Computed values

r2SCAN+rVV10 predicts that YO (Fm-3m, no. 225) has a magnetic moment per atom of 0.00 μB/atom.
r2SCAN predicts that Li2Zn3Ga (R-3m, no. 166) has a magnetic moment per atom of 0.00 μB/atom.
HSE06 gives La3GaO6 (Cmc21, no. 36) a magnetic moment per atom of 0.00 μB/atom.
r2SCAN predicts that LaNiAg (Cmcm, no. 63) has a magnetic moment per atom of 0.00 μB/atom.
r2SCAN predicts that chalcopyrite In0.5Ga0.5P has a magnetic moment per atom of 0.00 μB/atom.
r2SCAN predicts that NiRu5 (P-62m) has a magnetic moment per atom of 0.00 μB/atom.
r2SCAN+rVV10 predicts that Ag2BeSnTe4 (I-4) has a magnetic moment per atom of 0.00 μB/atom.
r2SCAN+rVV10 predicts that Ga2TeSe2 (I41md, no. 109) has a magnetic moment per atom of 0.00 μB/atom.
r2SCAN predicts that LuPd3 (Pm-3m) has a magnetic moment per atom of 0.00 μB/atom.
r2SCAN+rVV10 predicts that Hf2N (P-3m1) has a magnetic moment per atom of 0.00 μB/atom.
r2SCAN predicts that KP3O8 (Pnma, no. 62) has a magnetic moment per atom of 0.00 μB/atom.
r2SCAN predicts that CdAl2O4 (R3m, no. 160) has a magnetic moment per atom of 0.00 μB/atom.
r2SCAN+rVV10 gives Hf2Zr2O (P4/mmm, no. 123) a magnetic moment per atom of 0.00 μB/atom.
r2SCAN predicts that perovskite CuSeO3 has a magnetic moment per atom of 0.20 μB/atom. When CuSeO3 (Pnma) is measured, the saturation moment per atom is 0.14 μB (powder, magnetometry).
r2SCAN gives Sc2InS (R-3m, no. 166) a magnetic moment per atom of 0.00 μB/atom.
r2SCAN+rVV10 gives ilmenite NaSbO3 a magnetic moment per atom of 0.00 μB/atom.
r2SCAN predicts that BaLaCuTe3 (Cmcm) has a magnetic moment per atom of 0.00 μB/atom.
r2SCAN gives Co4Al3Sn (R-3m, no. 166) a magnetic moment per atom of 0.00 μB/atom.
HSE06 gives TlSr8Cu15O16 (C2/m) a magnetic moment per atom of 0.00 μB/atom.
r2SCAN gives SrAl2Sb2O7 (R-3, no. 148) a magnetic moment per atom of 0.00 μB/atom.
r2SCAN+rVV10 gives Tl2HfSeS2 (P21/m, no. 11) a magnetic moment per atom of 0.00 μB/atom.
r2SCAN predicts that AgMg3O4 (Pm-3m) has a magnetic moment per atom of 0.00 μB/atom.
r2SCAN predicts that FeNi (Fd-3m, no. 227) has a magnetic moment per atom of 1.83 μB/atom. Measurements on Fe0.5Ni0.5 (alloy, Fm-3m) find a saturation moment per atom of 1.65 μB (magnetisation).
r2SCAN predicts that Mn3Si (I4/mmm) has a magnetic moment per atom of 0.27 μB/atom.
r2SCAN predicts that Pt5SnP (P4/mmm, no. 123) has a magnetic moment per atom of 0.00 μB/atom.
HSE06 predicts that MgHg2Se2S (Cmc21, no. 36) has a magnetic moment per atom of 0.00 μB/atom.
HSE06 gives orthorhombic Al2Mo3O12 a magnetic moment per atom of 0.00 μB/atom.
r2SCAN gives ordered Sr0.875Ca0.125Ta4O11 (P312, no. 149) a magnetic moment per atom of 0.00 μB/atom.
r2SCAN gives Ba6AgP2 (P-31m) (remark: the magnetic order is undecided) a magnetic moment per atom of 0.09 μB/atom.
r2SCAN gives Ba2NbO(PO4)2F (P1, no. 1) a magnetic moment per atom of 0.00 μB/atom.
HSE06 gives NaInTe2 (I4/mcm, no. 140) a magnetic moment per atom of 0.00 μB/atom.
r2SCAN predicts that ordered Sr0.25Ca1.75Hf3O8 (Cm, no. 8) has a magnetic moment per atom of 0.00 μB/atom.